{"compound": "cubic niobium osmium antimonide (NbOsSb)", "space_group": "F4̄3m", "method": "r2SCAN", "lattice constant a [Å]": 6.200, "density [g/cm³]": 11.28, "mean distance to the nearest neighbour [Å]": 2.685}
{"compound": "trigonal gold indium antimonide (Au₂In₂Sb)", "space_group": "P3̄m1", "system": "uniaxially strained by -4.5% along [112̄0]", "method": "r2SCAN", "lattice constant a [Å]": 4.567, "lattice constant c [Å]": 6.940, "density [g/cm³]": 10.33, "mean distance to the nearest neighbour [Å]": 2.805, "shortest distance from Au to its first shell of neighbours [Å]": 2.763, "longest distance from Au to its first shell of neighbours [Å]": 3.008}
{"compound": "tetragonal potassium beryllium arsenide (KBe₄As₃)", "space_group": "P4/mmm", "method": "r2SCAN", "lattice constant a [Å]": 3.767, "lattice constant c [Å]": 9.828, "density [g/cm³]": 3.571, "mean distance to the nearest neighbour [Å]": 2.420}
{"compound": "rhombohedral zinc indium aluminum selenide (Zn₃InAlSe₆)", "space_group": "R3", "method": "r2SCAN", "lattice constant a [Å]": 6.940, "lattice constant c [Å]": 19.62, "density [g/cm³]": 4.941, "mean distance to the nearest neighbour [Å]": 2.426, "mean distance from Se to its 3 nearest neighbours [Å]": 2.476}
{"compound": "rhombohedral AlBGa₄N₆", "space_group": "R3", "system": "uniaxially strained by -2% along [0001]", "method": "r2SCAN", "lattice constant a [Å]": 5.336, "lattice constant c [Å]": 14.66, "density [g/cm³]": 5.521, "mean distance to the nearest neighbour [Å]": 1.773, "shortest distance from B to its first shell of neighbours [Å]": 1.627, "longest distance from B to its first shell of neighbours [Å]": 1.646}
{"compound": "rhombohedral Ge₂Pb₂STe₃", "space_group": "R3m", "system": "under biaxial strain of +2.4% in the (0001) plane", "method": "HSE06", "lattice constant a [Å]": 4.383, "lattice constant c [Å]": 43.13, "density [g/cm³]": 6.764, "mean distance to the nearest neighbour [Å]": 2.936, "shortest distance from S to its first shell of neighbours [Å]": 2.853, "longest distance from S to its first shell of neighbours [Å]": 3.077}
{"compound": "orthorhombic ruthenium tetracarbonyl (RuC₄O₄)", "space_group": "Ibam", "measured": "a = 7.06 Å (295 K, powder X-ray diffraction, on the paper's own axes)", "method": "r2SCAN+rVV10", "lattice constant a [Å]": 6.769, "lattice constant b [Å]": 13.97, "lattice constant c [Å]": 5.726, "density [g/cm³]": 2.613, "mean distance to the nearest neighbour [Å]": 1.230}
{"compound": "delta-cesium lead iodide", "space_group": "Pnma", "measured": "a = 8.864, b = 12.484, c = 8.578 Å (295 K, diffraction, on the paper's own axes)", "method": "PBEsol", "lattice constant a [Å]": 10.42, "lattice constant b [Å]": 4.761, "lattice constant c [Å]": 17.64, "density [g/cm³]": 5.472, "mean distance to the nearest neighbour [Å]": 3.293, "mean distance from Cs to its 9 nearest neighbours [Å]": 3.929}
{"compound": "orthorhombic Ni-Cu compound NiCu₃", "space_group": "Pmmm", "method": "r2SCAN", "lattice constant a [Å]": 2.518, "lattice constant b [Å]": 3.517, "lattice constant c [Å]": 5.041, "density [g/cm³]": 9.275, "mean distance to the nearest neighbour [Å]": 2.493}
{"compound": "tetragonal strontium magnesium antimonide (SrMgSb)", "space_group": "I4/mmm", "method": "r2SCAN", "lattice constant a [Å]": 4.609, "lattice constant c [Å]": 16.79, "density [g/cm³]": 4.351, "mean distance to the nearest neighbour [Å]": 3.193, "shortest distance from Sb to its first shell of neighbours [Å]": 3.122, "longest distance from Sb to its first shell of neighbours [Å]": 3.474}
{"compound": "cubic Zr-Pt-Ni compound ZrPtNi₄", "space_group": "F4̄3m", "system": "at 5 GPa", "method": "r2SCAN", "lattice constant a [Å]": 6.677, "density [g/cm³]": 11.63, "mean distance to the nearest neighbour [Å]": 2.485, "shortest distance from Pt to its first shell of neighbours [Å]": 2.766, "longest distance from Pt to its first shell of neighbours [Å]": 2.891, "change in volume [%]": -2.130}
{"compound": "tetragonal Al₂Cu₂HfPd₂Ti", "space_group": "P4̄m2", "method": "r2SCAN", "lattice constant a [Å]": 4.364, "lattice constant c [Å]": 6.249, "density [g/cm³]": 8.652, "mean distance to the nearest neighbour [Å]": 2.659}